DFT results

compound; space group; system; method; remark; result; lab value
Pd2Sn4Sb; R-3m; neutral Sb-on-Pd antisite, 28-atom cell, from the pure elements; DFT (PBEsol); -; formation energy 1.89 eV; -
AgCuAl4; P3m1; (11-20) surface, 4.2 Å film; r2SCAN+rVV10; -; theoretical band gap 0.00 eV; -
IrGe₄; P3₁21; Au_Ge (site 1 of 3), substituted fraction x = 1/24; r2SCAN+rVV10; -; density of states within about 0.4 eV of the Fermi level 0.254 states/eV per atom; -
VSnS₄; Imma; (1 1 0) slab, 7.4 Å thick; MACE-MPA-0 (machine-learned potential); -; surface energy 0.21 J/m²; -
Al₂Te₅; C2/m; freestanding sheet, 2-layer-thick film; HISS+SOC; -; theoretical smallest direct gap 1.922 eV; -
BaPb4Se5; Immm; -; DFT (PBEsol); -; lowest optical phonon at the zone centre (negative if imaginary) 29.55 cm⁻¹; -
InAl₂; P3̄m1; Ge_Al, substituted fraction x = 1/18; DFT (r2SCAN); -; density of states within about 0.4 eV of the Fermi level 0.390 states/eV per atom; -
Zr₂PdAl₂; P4/mbm; (1 0 0) slab, 12.9 Å thick; HSE12; -; density of states within about 0.2 eV of the Fermi level 0.204 states/eV per atom; -
MgCu₂SiSTe₃; Cm; -; DFT (PBEsol); doubtful; static dielectric constant 12.2; -
PtNi₂Sn₄; R3̄m; neutral V_Sn (10-fold site), supercell size: 28 atoms; DFT (PBEsol); -; density of states within about 0.4 eV of the Fermi level 0.401 states/eV per atom; -
Ir₃RhAl₄; I4/mmm; (1 0 0) slab, 4.2 Å thick; HSE12; -; theoretical band gap 0.00 eV; -
RaPbTeO₆; P312; (112̄0) slab, 5.5 Å thick; hybrid DFT (HSE06); -; surface energy 0.76 J/m²; -
MgV₂ZrO₆; R3; -; hybrid DFT (HSE06); doubtful; theoretical widest gap near the Fermi level 2.250 eV; -
TaMnRh₆; P4/mmm; -; BEEF-vdW; -; volume 14.6 Å³ per atom; -
Hf₂Ge; I4/mcm; -; hybrid DFT (HSE06); -; theoretical band gap 0.00 eV; band gap = 0 eV (metallic, no gap)
W₄Mn; I4/m; (1 0 0) slab, 6.9 Å thick; DFT (r2SCAN); -; "mean distance to the nearest neighbour 2.624 Å; distance between the film's outermost nuclei 5.983 Å; shortest distance between two atoms 2.530 Å"; -
TiNb2Mo3; Cmm2; (100) surface, 9.5 Å film; DFT-LDA; -; work function 3.43 eV; -
PdCuF₆; R3̄; Au_Cu, substituted fraction x = 1/4; BEEF-vdW; -; largest spin moment on one atom 0.701 μB; -
CaZrO₃; Cmcm; (0 1 0) slab, 20.7 Å thick; DFT (r2SCAN); -; surface energy 1.71 J/m²; -
ordered Hf₀.₂₅Ti₁.₇₅N; Imm2; -; DFT (PBEsol); -; lowest optical phonon at the zone centre (negative if imaginary) 65.96 cm⁻¹; -
NbCuSe₂; P6₃mc; neutral Hᵢ, supercell size: 32 atoms; DFT (r2SCAN); -; density of states within about 0.4 eV of the Fermi level 0.254 states/eV per atom; -
TaVWSi₆; Fmm2; (0 1 0) slab, 15.8 Å thick; DFT (PBEsol); -; surface energy 2.37 J/m²; -
Au₂Cu₃; P4/m; Ni_Au, substituted fraction x = 1/12; hybrid DFT (HSE06); -; substitution energy 0.46 eV; -
ordered CdSe₀.₅Te₀.₅; I4̄2d; -; TASK; -; electron effective mass 0.13 electron masses; -